First-principles data

We ran r2SCAN meta-GGA on perovskite potassium nickel trifluoride (ε_biax = -1.5% in the (001) plane) and found that its volume is 12.5 Å³ per atom.
When Cs3CoBr5 (cesium cobalt bromide) (I4/mcm) (ε_biax = +2% in the (001) plane) is calculated with HSE06 hybrid DFT, the net magnetic moment is 0.33 μB per atom.
We ran MACE-MPA-0 (machine-learned potential) on VNb2WC4 (vanadium niobium tungsten carbide) (Pmm2) and found that its bulk modulus is 339 GPa.
We ran HSE06@PBE on MgHgSe2 (R3m) and found that its computed smallest direct gap is 1.078 eV.
We ran DFT (PBEsol) on cubic STO and found that its Poisson's ratio (Hill average) is 0.235, its longitudinal speed of sound in a polycrystal is 8.325 km/s, its transverse speed of sound in a polycrystal is 4.898 km/s and its elastic Debye temperature is 709.0 K. Experimentally, it has a Poisson's ratio of 0.23, a longitudinal speed of sound of 8.03 km/s (perovskite, isotropic aggregate), a transverse speed of sound of 4.78 km/s (perovskite structure, polycrystal) and a Debye temperature of 689.6 K (perovskite, cubic, 298 K, from elastic constants, Hill average of single-crystal constants, ultrasonic pulse).
When Ge2Sn4S3Se3 (P2/m) is calculated with MACE-MPA-0 (machine-learned potential), the lowest optical phonon at the zone centre (negative if imaginary) is -100.6 cm⁻¹.
When silicon dioxide (C2221) (ε_biax = +1% in the (001) plane) is calculated with DFT (PBE), the volume is 16.0 Å³ per atom. In the lab, unstrained SiO2 (C2221) shows a volume of 15.08 Å³/atom (diffraction).
We ran r2SCAN meta-GGA on NbTa2O6 (niobium tantalum oxide) (P-3m1) and found that its lowest optical phonon at the zone centre (negative if imaginary) is -278.0 cm⁻¹.
We ran DFT (PBEsol) on tetrairon nitride (Pm-3m) (without spin polarization) and found that its volume is 9.5 Å³ per atom. As measured, Fe4N (P-43m) has a volume of 10.89 Å³/atom (diffraction).
When ordered Mg0.5Zn0.5O (Cm) is calculated with DFT (PBE), the formation energy is -2.01 eV per atom.
We ran DFT (PBE) on TiHfCN (P4/mmm) (remark: without LO-TO splitting) and found that its highest zone-center phonon frequency is 623 cm⁻¹.
We ran DFT (PBE) on EuTiO3 (Pm-3m) (at 12 GPa) (remark: doubtful) and found that its density of states within about 0.2 eV of the Fermi level is 0.224 states/eV per atom and its spin polarisation near the Fermi level is 65.56 %.
When ordered WGe0.5Si1.5 (P2/m) is calculated with PET-OMat-S (machine-learned potential) (remark: without LO-TO splitting), the highest zone-center phonon frequency is 406 cm⁻¹.
We ran DFT-LDA on MgZrTiO5 (Amm2) (remark: doubtful) and found that its mean electron effective mass is 2.83 electron masses.
We ran DFT (PBEsol) on lead tellurite (P21/m) (-2% axial strain in the [010] direction) and found that its volume is 16.9 Å³ per atom. Experiment gives unstrained PbTeO3 (C2/c) a volume of 17.79 Å³/atom (diffraction).
When ordered Sn0.25Ge0.375Si0.375 (P3m1) (2 GPa) is calculated with DFT (PBEsol), the computed band gap is 0.00 eV.
When Co3Pd5Ni2 (P3m1) is calculated with EAM (force field), the elastic constant C44 is 44.40 GPa, the Poisson's ratio (Hill average) is 0.357, the longitudinal speed of sound in a polycrystal is 4.805 km/s, the transverse speed of sound in a polycrystal is 2.266 km/s and the elastic Debye temperature is 321.5 K.
We ran PBE+D3(BJ) on t-tellurium and found that its lattice constant a is 4.293 Å, its lattice constant c is 5.963 Å, its density is 6.681 g/cm³, its mean distance to the nearest neighbour is 2.908 Å, its shortest distance from Te to its first shell of neighbours is 2.908 Å and its longest distance from Te to its first shell of neighbours is 2.908 Å. In experiments on Te (P3121), a = 4.457, c = 5.929 Å (hexagonal (A8), 293 K) and the density is 6.2 g/cm³ (trigonal, 298 K).
We ran DFT-LDA on CuAu-ordered InGaSb2 (P-4m2) (-0.8% uniaxial strain along [100]) and found that its computed band gap is 0.00 eV. Experiment gives unstrained Ga0.5In0.5Sb (alloy, F-43m) a band gap of 0.34 eV.
When ordered Si0.5Ge0.5 (Pm) is calculated with SevenNet-0 (machine-learned potential), the volume is 22.0 Å³ per atom.
We ran DFT (PBEsol) on La2NiInSb4 (P-4m2) and found that its formation energy is -0.66 eV per atom.
When Mn3NiN (P4/mmm) is calculated with DFT (PBEsol), the density of states within about 0.2 eV of the Fermi level is 0.903 states/eV per atom, the spin polarisation near the Fermi level is 52.90 % and the largest spin moment on one atom is 3.247 μB.
When GaAlSb2 (Cm) (-1% biaxial strain in the (001) plane) is calculated with DFT (PBE), the density of states within about 0.2 eV of the Fermi level is 0.406 states/eV per atom, the energy relative to the unstrained cell is 1.649 meV/atom and the mean in-plane stress, positive in tension is -1.112 GPa.
When magnesium metagermanate (P4mm) (1 GPa) is calculated with PBE+D3(BJ) (remark: doubtful), the hole mass (harmonic mean over directions) is 1.171 m_e.
We ran PBE0@PBE on PbCdGeTe4 (I-4) and found that its computed smallest direct gap is 1.975 eV.
When CdZnTe2 (R3m) (-1.5% biaxial strain in the (0001) plane) is calculated with DFT (PBEsol) (remark: without LO-TO splitting), the highest zone-center phonon frequency is 184 cm⁻¹.
When the Pt-Cu compound Pt3Cu (P-6m2) is calculated with DFT (PBEsol), the density of states within about 0.2 eV of the Fermi level is 1.109 states/eV per atom, the mean Fermi velocity is 4.318 10⁵ m/s, the Drude plasma energy (mean over directions) is 7.338 eV, the Drude plasma energy (in the basal plane) is 8.103 eV, the Drude plasma energy (along c) is 5.500 eV and the resistivity times mean free path, ρλ (mean over directions) is 5.592 10⁻¹⁶ Ω m².
We ran DFT (PBEsol) on ordered Hf0.25Ti0.75N (Cmmm) (ε_biax = +3% in the (100) plane) and found that its density of states within about 0.2 eV of the Fermi level is 0.420 states/eV per atom, its energy relative to the unstrained cell is 30.54 meV/atom and its mean in-plane stress, positive in tension is 16.07 GPa.
We ran SevenNet-0 (machine-learned potential) on SrAl2NbO6 (strontium aluminum niobium oxide) (I-42m) and found that its volume is 10.4 Å³ per atom.
When hcp tantalum metal (P63/mmc) is calculated with WC, the volume is 18.2 Å³ per atom. In experiments on Ta (P-421m), the volume is 18.44 Å³/atom (295 K, diffraction).
When RuNb2N3 (ruthenium niobium nitride) (P-3m1) is calculated with MACE-MPA-0 (machine-learned potential), the lowest optical phonon at the zone centre (negative if imaginary) is -204.7 cm⁻¹.
When Si2CGe (Pmm2) is calculated with PET-OMAD-S (machine-learned potential), the formation energy is 0.33 eV per atom.